Ta$_{3}$PtS$_{8}$, atomically thin sheet
functional: GGA-PBEsol
remark: doubtful: it includes the strain energy of another functional's geometry
heat of formation: -0.8 eV per atom

cubic CuTi$_{2}$S$_{4}$
functional: PET-OMat-S (machine-learned potential)
atomic volume: 18 Å3/atom
experiment: volume 17.89 Å³/atom (293 K, diffraction)

HfPtSe$_{3}$Te in Pm, atomically thin sheet, 2-layer
functional: LDA
remark: doubtful
work function φ: 5.1 eV

LiIn in Pm-3m, (110) surface, 4.7 Å film
functional: LDA
density of states within about 0.2 eV of the Fermi energy: 0.337 states/eV per atom

Si$_{3}$Ge$_{5}$ in P$\bar{4}$3m
functional: GGA-PBEsol
B$_{0}$: 78 GPa

Ga$_{2}$Al$_{3}$As$_{2}$Sb$_{3}$ in Cm
functional: GGA-PBE
B$_{0}$: 53 GPa

BeCd$_{2}$SSe$_{2}$ in Imm2, (010)-oriented surface, 18.4 Å thick layer
functional: HSE06@PBE
CBM depth below vacuum: 3.9 eV

HfPtGe$_{2}$ in Pmn2$_{1}$, (100)-oriented surface, 5.7 Å thick layer
functional: BLYP
work function φ: 4.1 eV

CuAl$_{6}$ in C2/m, (100)-oriented surface, 5.6 Å thick layer
functional: GGA-PBE
work function φ: 4.3 eV

4H-SnS2 in P63mc, sheet, 3 layers
functional: GGA-PBE
remark: doubtful
ionization potential (IP): 6.9 eV
experiment: SnS2 (P-3m1): ionisation energy 6.44 eV (single crystal, 300 K, slight surface contamination, possible band bending, XPS)

Sn$_{2}$GeSi in P3m1, neutral germanium vacancy (next to 3 Si and 1 Sn), 32-atom simulation cell, with respect to the elemental phases
functional: PET-OMat-S (machine-learned potential)
E$_{form}$: 1.7 eV

PdPtS$_{2}$ in P2/m, (100)-oriented surface, 15.3 Å thick layer
functional: GGA-PBE
average distance from each atom to its closest neighbor: 2.312 Å
slab thickness between the outermost nuclei: 13.60 Å
min. internuclear distance: 2.265 Å